DFT results

GGA-PBE run on ordered Ge₀.₂₅Si₀.₇₅ in Fmm2, no. 42, -2% biaxial strain parallel to (100) finished: volume per atom = 21.8 Å³/atom
GGA-PBEsol run on ordered Ta₀.₅Nb₀.₅N in P321, no. 150 finished: volume per atom = 11.2 Å³/atom
SCAN run on MnFeCoNi9 in P4mm finished: volume per atom = 10.7 Å³/atom
PET-MAD-S 1.6 (machine-learned potential) run on tantalum hafnium carbide (Ta₃Hf₂C₅) in I4/mmm, no. 139 finished: volume per atom = 11.6 Å³/atom
GGA-PBE run on calcium zinc oxide (Ca₃ZnO₄) in Pm3̄m, no. 221 finished: volume per atom = 13.3 Å³/atom
rev-vdW-DF2 run on GaGe₂SbTe₅ in P3m1, no. 156 finished: volume per atom = 28.3 Å³/atom
optB88-vdW run on TiCl4 in P2/c finished: volume per atom = 24.6 Å³/atom [expt.: TiCl4 (P21/c): volume 29.62 Å³/atom (150 K, diffraction)]
EAM (force field) run on Fe₈Co₇Ni intermetallic in P4/mmm, no. 123, +1% biaxial strain parallel to (001) finished: volume per atom = 11.4 Å³/atom
MACE-MPA-0 (machine-learned potential) run on Sn5Ge3 in Cm, Cm order with 62% unlike pairs finished: volume per atom = 30.7 Å³/atom
GGA-PBEsol run on Li₂AuBi intermetallic in F4̄3m, no. 216 finished: volume per atom = 18.7 Å³/atom [expt.: volume 18.38 Å³/atom (diffraction)]
RPBE run on hafnium nitride (HfN) in P6₃/mmc, no. 194 finished: volume per atom = 11.9 Å³/atom [expt.: HfN (Fm-3m): volume 11.53 Å³/atom (diffraction)]
revTPSS run on monoclinic HfO₂ in P2₁/c, no. 14 finished: volume per atom = 11.4 Å³/atom [expt.: volume 11.53 Å³/atom (diffraction)]
GGA-PBE run on BiO₄Sb in I4₁/a, no. 88 finished: volume per atom = 14.1 Å³/atom [expt.: BiO4Sb (C2/c): volume 12.86 Å³/atom (293 K, diffraction)]
PET-OMat-S (machine-learned potential) run on indium gallium aluminum nitride (In₂GaAlN₄) in Cm, no. 8 finished: volume per atom = 13.5 Å³/atom
GGA-PBE run on AlBNP in P3m1, at 5 GPa finished: volume per atom = 11.3 Å³/atom
PBE+D2 run on zinc-blende BP in F4̄3m, no. 216 finished: volume per atom = 11.5 Å³/atom [expt.: volume 11.77 Å³/atom (diffraction)]
r²SCAN run on C15 Bi₂Cs finished: volume per atom = 39.0 Å³/atom
r²SCAN run on Co₂TiAl₄ intermetallic in Cm, no. 8, -0.75% strain applied along the [001] axis finished: volume per atom = 13.3 Å³/atom
MACE-MPA-0 (machine-learned potential) run on MoIr₃ intermetallic in Pm3̄m, no. 221 finished: volume per atom = 14.6 Å³/atom [expt.: MoIr3 (P63/mmc): volume 14.29 Å³/atom (diffraction)]
PBE+D3(BJ) run on ZnSiN2 in R3m, -0.8% biaxial strain in the (0001) plane finished: volume per atom = 10.4 Å³/atom
r²SCAN run on Si2CGe in I-42d, +2% biaxial strain in the (001) plane finished: volume per atom = 15.3 Å³/atom
GGA-PBEsol run on ordered CsCl₀.₅Br₀.₅ in P4/mmm, no. 123 finished: volume per atom = 35.9 Å³/atom
SevenNet-0 (machine-learned potential) run on gallium aluminum arsenide (Ga₂AlAs₃) in C222₁, no. 20 finished: volume per atom = 23.7 Å³/atom
GGA-PBEsol run on lithium tantalum niobium oxide (Li₂TaNbO₆) in C2, no. 5, -0.5% strain applied along the [001] axis finished: volume per atom = 11.8 Å³/atom